## H2NiO2 (C2/m)
optB86b-vdW+U results
largest on-site spin moment: 1.779 μ_B
experiment: H2NiO2 (beta, brucite type, P-3m1): ordered moment = 2 μB (powder, for Ni, neutron diffraction)

## alpha-Rh2O3
DFT-PBE results
effective mass of electrons: 2.62 m₀

## CuGaAsCl (Cc), -1.5% uniaxial strain parallel to [010]
MACE-MPA-0 (machine-learned potential) results
mean atomic volume: 24 Å^3/atom

## WMoSe2Te2 (P-6m2)
LDA (VWN) results
effective mass of electrons: 0.65 m₀